Computed values

LDA run on GaAl5PAs5 (space group #8), same cell size and shape as InAl5PAs5 (remark: doubtful) finished: effective mass of electrons = 0.10 m_0
GGA-PBE run on CaCd2As2 (space group P-3m1) finished: computed minimum direct band gap = 0.205 eV
PET-OMat-S (machine-learned potential) run on cotunnite-type magnesium hydride finished: volume = 8 A^3/atom; vs measured: MgH2 (P42/mnm): volume = 10.27 Å³/atom (diffraction)
PBE+D3(BJ) run on TaZrSe4 (space group P2/m), on the lattice of TaPtSe4 finished: average nearest-neighbor distance = 2.611 Å, mean bond length between the Zr site and its 6 nearest neighbours = 2.666 Å
MACE-MPA-0 (machine-learned potential) run on NiCr2Se4 (space group #227), uniaxial strain ∥ [001]: +1.5% finished: strain-induced change in total energy = 1.004 meV per atom, tension-positive uniaxial stress = 1.131 GPa
PET-MAD-S 1.6+D3(BJ) (machine-learned potential) run on In2GaP2Sb (space group #156) finished: modulus of rigidity (Hill average) = 28.99 GPa, Young's modulus E in the Hill approximation = 75.08 GPa, second-order elastic constant C11 = 103.0 GPa, second-order elastic constant C12 = 41.10 GPa, second-order elastic constant C13 = 34.78 GPa, second-order elastic constant C33 = 122.2 GPa
optB86b-vdW run on wurtzite Si0.5Ge0.5 finished: volume = 22 A^3/atom
SevenNet-l3i5 (machine-learned potential) run on Pb3SnTi2O9 (space group #99) finished: volume = 15 A^3/atom
r²SCAN run on zinc-blende germanium carbide, uniaxial strain ∥ [111]: +1.2% finished: strain-induced change in total energy = 2.372 meV per atom, tension-positive uniaxial stress = 5.274 GPa
GGA-PBEsol run on PtNiSi2 (space group Pmn21), +2.4% uniaxial strain along [100] finished: length of lattice vector a = 3.583 Å, unit-cell edge length b = 5.300 Å, length of lattice vector c = 5.696 Å, density ρ = 9.515 g/cc, average nearest-neighbor distance = 2.350 Å, minimum distance from Si to its nearest neighbors = 2.343 Å
GGA-PBEsol run on MgPbS2 (space group Pmmn) finished: length of lattice vector a = 3.840 Å, unit-cell edge length b = 5.691 Å, length of lattice vector c = 7.958 Å, density ρ = 5.645 g/cc, average nearest-neighbor distance = 2.657 Å, minimum distance from S to its nearest neighbors = 2.589 Å
GGA-PBEsol run on TaCoAl2 (space group #69), uniaxial strain ∥ [010]: -1.6% finished: volume = 14 A^3/atom
GGA-PBE run on La2Ni17B3 (space group R-3m) finished: length of lattice vector a = 8.765 Å, length of lattice vector c = 12.21 Å
PBE+D3(BJ) run on TaMoS4 (space group #8) finished: mean density of states in a window of roughly ±0.2 eV centred on EF = 0.447 states/eV per atom
PET-OMAD-S (machine-learned potential) run on Re3As2S3 (space group P-62m) finished: volume = 16 A^3/atom
r²SCAN run on CoNi2 (space group #164) finished: length of lattice vector a = 2.454 Å, length of lattice vector c = 6.077 Å, density ρ = 9.237 g/cc, average nearest-neighbor distance = 2.454 Å, minimum distance from Ni to its nearest neighbors = 2.454 Å, maximum distance from Ni to its first-shell neighbors = 2.482 Å